Calculated properties

tetragonal SrPt$_3$Ga$_4$ in P4/mmm, No. 123 by PET-OMAD-S (machine-learned potential) => ΔE$_f$ -0.70 eV per atom
monoclinic Ca$_2$PbBr$_6$ in C2/m, No. 12, -1.2% biaxial strain in the (001) plane by HSE06+D3(BJ) => calculated minimum direct band gap 4.347 eV, energy relative to the unstrained structure 1.050 meV atom⁻¹, average in-plane normal stress (+ tensile, − compressive) -0.432 GPa
monoclinic ZnInGaZrN$_4$ in Pm, No. 6 by r²SCAN => density ρ 6.070 g/cm³, average nearest-neighbour interatomic distance 2.004 Å, length of lattice vector a 4.755 Å, b-axis lattice constant 3.404 Å, unit cell dimension c 6.713 Å, β (conventional cell) 90.04 degrees
tetragonal YTaGa in P4/nmm, No. 129 by r²SCAN => atomic volume 21.8 Å³/atom
rhombohedral ZnHg$_3$S$_4$ in R3m, No. 160 by Stillinger-Weber (force field) (remark: without LO-TO splitting) => ω$_{max}$(Γ) 443 1/cm
orthorhombic Cu$_2$In$_4$SbPTe$_4$ in C222, No. 21 by GGA-PBEsol => atomic volume 29.6 Å³/atom
tetragonal Lu$_2$RuAgC in P4/mmm, No. 123, on the lattice of La2RuAgC by r²SCAN => electronic density of states near the Fermi level (within about 0.2 eV) 0.493 states/eV per atom, directionally averaged bare plasma frequency 4.120 eV, intraband plasma frequency ω$_p$ (E ∥ ab) 3.316 eV, c-axis unscreened plasma energy 5.379 eV, directionally averaged resistivity–mean free path product 16.33 10⁻¹⁶ Ω m², basal-plane ρλ 22.64 10⁻¹⁶ Ω m²
hexagonal W$_3$MoN$_4$ in P-6m2, No. 187 by GGA-PBEsol => electronic density of states near the Fermi level (within about 0.2 eV) 0.487 states/eV per atom, Hill shear modulus 169.8 GPa, Hill Young's modulus E$_H$ 445.6 GPa, elastic stiffness c11 671.3 GPa, elastic stiffness c12 205.0 GPa, elastic stiffness c13 267.2 GPa
cubic ScRhPdCd in F-43m, No. 216 by PET-OMat-S (machine-learned potential) (remark: without LO-TO splitting) => ω$_{max}$(Γ) 201 1/cm
tetragonal ScIr$_2$NiB in P4/mmm, No. 123 by GGA-PBEsol => lowest optical-branch frequency at the BZ center (negative for an imaginary mode) 85.63 1/cm
GaAlAsSb in P3m1 by PET-OMAD-S (machine-learned potential) => ΔE$_f$ -0.22 eV per atom
Heusler FeCo2Ge in Fm-3m, +2.4% uniaxial strain along [110] by SevenNet-0 (machine-learned potential) => lowest optical-branch frequency at the BZ center (negative for an imaginary mode) 89.45 1/cm
orthorhombic Cd$_2$MgTe$_3$ in Imm2, No. 44 by r²SCAN => lowest optical-branch frequency at the BZ center (negative for an imaginary mode) 37.45 1/cm, orientation-averaged phonon thermal conductivity at 300 K 5.164 W/m·K, isotropic average of the lattice thermal conductivity tensor at 300 K in the absence of isotopic disorder 5.259 W/m·K
orthorhombic MgGaAl in Imma, No. 74 by GGA-PBEsol (remark: without LO-TO splitting) => ω$_{max}$(Γ) 383 1/cm
L12 TaRh3 in Pm-3m, -1.2% uniaxial strain along [110] by DFT-LDA => electronic density of states near the Fermi level (within about 0.2 eV) 0.509 states/eV per atom, average electron speed at the Fermi level 5.515 10⁵ m/s, energy relative to the unstrained structure 2.984 meV atom⁻¹, σ (uniaxial, tension positive) -5.986 GPa
B1 indium mononitride, +1% uniaxial strain along [111], other dimensions held by HSE => calculated energy band gap 0.94 eV [observed: unstrained InN (P63mc): band gap = 0.7 eV (photoluminescence)]
orthorhombic Rb$_2$TlI$_3$ in Immm, No. 71, -1.5% biaxial strain in the (001) plane by GGA-PBEsol (remark: without LO-TO splitting) => ω$_{max}$(Γ) 99 1/cm
orthorhombic ZrTaAl in Imma, No. 74 by HSE => lowest optical-branch frequency at the BZ center (negative for an imaginary mode) 72.41 1/cm
SrCaNi2C2 in Fmmm by GGA-PBEsol => bulk elastic modulus 97 GPa
cotunnite HfO2 in Pnma by r²SCAN (remark: without LO-TO splitting) => ω$_{max}$(Γ) 706 1/cm [observed: HfO2 (P21/c): highest zone-centre phonon = 773 cm⁻¹ (Raman scattering)]
monoclinic Sr$_2$SnO$_2$SeS in Cm, No. 8, -0.5% biaxial strain in the (100) plane by GGA-PBEsol => static ε$_r$ 17.2
monoclinic BaSF in C2/m, No. 12 by SOGGA => ΔE$_f$ -2.68 eV per atom
La2IrPd in Amm2 by HISS => atomic volume 24.7 Å³/atom
tetragonal Pd$_2$Au$_2$Al in I4/mmm, No. 139 by BEEF-vdW => atomic volume 16.4 Å³/atom
tetragonal Hf$_3$TiPd$_2$ in P4mm, No. 99 by r²SCAN => atomic volume 18.5 Å³/atom
trigonal GaAl$_2$PAs$_2$ in P3m1, No. 156, +2.4% biaxial strain in the (0001) plane, other dimensions held by HSE => calculated minimum direct band gap 1.926 eV, energy relative to the unstrained structure 14.93 meV atom⁻¹, average in-plane normal stress (+ tensile, − compressive) 4.340 GPa
orthorhombic BaMo$_2$O$_4$ in Imma, No. 74 by GGA-PBEsol => lowest optical-branch frequency at the BZ center (negative for an imaginary mode) -252.2 1/cm
Ti2V3CN4 in P-6m2, on the lattice of Ti2Nb3CN4 by MS-PBEl => electronic density of states near the Fermi level (within about 0.2 eV) 0.506 states/eV per atom, spin polarisation in the vicinity of the Fermi level 39.45 %, largest local spin magnetic moment μ$_{spin}$ 0.524 μ_B
monoclinic Ba$_2$CoGe in Cm, No. 8 by HSEsol => calculated energy band gap 0.00 eV
tetragonal RhIrCu$_6$ in P4/mmm, No. 123 by GAM => atomic volume 13.0 Å³/atom
tetragonal Rb$_4$TlBr$_5$ in I4, No. 79 by MACE-MPA-0 (machine-learned potential) => ΔE$_f$ -1.72 eV per atom
Ti2N2S in P-3m1, on the lattice of Hf2N2S by r²SCAN => electronic density of states near the Fermi level (within about 0.2 eV) 0.058 states/eV per atom